Computed values

According to DFT (r2SCAN), ScNb7O12 (space group R3) has a volume of 13.7 Å³/atom.

According to r2SCAN+U, Mn₂FeF₆ (space group P1̄, No. 2) has a volume of 12.8 Å³/atom.

At the r2SCAN+rVV10 level, Cs₃Fe₂Te₄F (space group Imm2, No. 44) shows a volume of 34.8 Å³/atom.

According to r2SCAN+U, Fe₅O₈ (space group F4̄3m, No. 216) has a volume of 11.3 Å³/atom.

According to r2SCAN+U, Mn₂TiReO₆ (space group R3, No. 146) has a volume of 11.2 Å³/atom.

At the DFT (r2SCAN) level, KMoS2 (space group P2/c) shows a volume of 21.4 Å³/atom.

At the rev-vdW-DF2 level, GaTe₂Se₄Cl₃ (space group Cm, No. 8) shows a volume of 36.7 Å³/atom.

At the r2SCAN+rVV10 level, CsPS3 (space group C2221) shows a volume of 28.5 Å³/atom.

At the r2SCAN+rVV10 level, CsRb2GaO3 (space group C2/m) shows a volume of 20.7 Å³/atom.

According to r2SCANh, Li5TlO4 (space group I-42m) has a volume of 10.4 Å³/atom. Measurements on Li5TlO4 (P42/nmc) find a volume of 10.34 Å³/atom (diffraction).

According to r2SCAN+U, Cs₂CoAl₂O₅ (space group R3̄m, No. 166) has a volume of 22.7 Å³/atom.

At the DFT (r2SCAN) level, EuBe₂P₂ (space group P3̄m1, No. 164) shows a volume of 16.6 Å³/atom.

According to r2SCAN+rVV10, TlSbTeSe (space group P21/m) has a volume of 30.4 Å³/atom.

According to DFT (r2SCAN), NiThTe₃ (space group Cmcm, No. 63) has a volume of 26.5 Å³/atom.

According to r2SCAN+U, cobalt monoxide (space group C2, No. 5) has a volume of 9.8 Å³/atom. In experiments on CoO (Fm-3m), the volume is 9.68 Å³/atom (diffraction).

At the DFT-PBE level, Li₃SiF₇ (space group R3, No. 146) shows a volume of 11.2 Å³/atom.

At the r2SCAN+U level, AgVF₇ (space group P2₁, No. 4) shows a volume of 15.1 Å³/atom.

According to DFT-PBE, Cs2Te (space group Pnma) has a volume of 54.8 Å³/atom.

At the r2SCAN+U level, FeHPO4 (space group P21) shows a volume of 10.6 Å³/atom.

At the r2SCAN+rVV10 level, BaAg₂Te₂ (space group Pnma, No. 62) shows a volume of 29.7 Å³/atom.

At the r2SCAN+U level, Li2Fe3Te2O12 (space group R-3) shows a volume of 10.0 Å³/atom.

At the r2SCAN+rVV10 level, RbKTe (space group P6₃/mmc, No. 194) shows a volume of 38.5 Å³/atom.

At the DFT-PBE level, LiTaSiO₅ (space group Cc, No. 9) shows a volume of 12.3 Å³/atom. In the lab, LiTaSiO5 (P21/c) shows a volume of 11.91 Å³/atom (diffraction).

At the r2SCAN+rVV10 level, PtSi₂As₂ (space group Cc, No. 9) shows a volume of 18.2 Å³/atom.

At the DFT (r2SCAN) level, BST50 (space group C222₁, No. 20) shows a volume of 13.3 Å³/atom.

At the r2SCAN+rVV10 level, MgNi(OH)₆ (space group P1, No. 1) shows a volume of 6.8 Å³/atom.

According to DFT (r2SCAN), RbMn2I3Br2 (space group C2) has a volume of 41.0 Å³/atom.

According to r2SCAN+U, CaFeMo₂O₈ (space group P2/c, No. 13) has a volume of 11.8 Å³/atom.

According to DFT (r2SCAN), SrRu₂O₆ (space group C2/m, No. 12) has a volume of 14.1 Å³/atom.

At the r2SCAN+rVV10 level, NiC4N3 (space group Fmmm) shows a volume of 13.0 Å³/atom.

At the DFT-PBE level, AgTa₂F₁₂ (space group P1̄, No. 2) shows a volume of 17.9 Å³/atom.

At the r2SCAN+rVV10 level, EuInBS₄ (space group I4̄, No. 82) shows a volume of 20.8 Å³/atom.